At the r²SCAN level, Mo3Si (space group I-42m) shows a cell volume per atom of 14.9 Å³/atom. When Mo3Si (Pm-3n) is measured, the volume is 14.58 Å³/atom (diffraction).

According to r2SCAN+rVV10, Be₂(NH₃)B₄N₄F₄ (space group P3, No. 143) has a cell volume per atom of 10.0 Å³/atom.

According to r2SCAN+U, Cu2MgTiO4 (space group C2/m) has a cell volume per atom of 11.4 Å³/atom.

According to r²SCAN, ordered Ba₀.₅Sr₁.₅ScGaO₅ (space group Ama2, No. 40) has a cell volume per atom of 15.4 Å³/atom.

At the r2SCAN+rVV10 level, PdSiSe (space group P2₁3, No. 198) shows a cell volume per atom of 17.6 Å³/atom.

At the r2SCANh level, ordered ZnSn₀.₅Ge₀.₅N₂ (space group Pc, No. 7) shows a cell volume per atom of 12.3 Å³/atom.

According to r²SCAN, ScNi₂B₂C (space group Cmcm, No. 63) has a cell volume per atom of 10.2 Å³/atom.

According to r²SCAN, ScZr₇Ru (space group P1, No. 1) (no spin) has a cell volume per atom of 22.1 Å³/atom.

According to PBEsol, Sc₃MgZr₄VTc₁₅ (space group P3m1, No. 156) has a cell volume per atom of 16.4 Å³/atom.

At the r²SCAN level, Bi₂Ti₂O₇ (space group Ima2, No. 46) shows a cell volume per atom of 13.0 Å³/atom.

At the r2SCAN+rVV10 level, HfNb2Bi (space group P42/mmc) shows a cell volume per atom of 20.0 Å³/atom.

According to r²SCAN, Mg₃Al₂Si₆O₁₈ (space group Cccm, No. 66) has a cell volume per atom of 13.2 Å³/atom.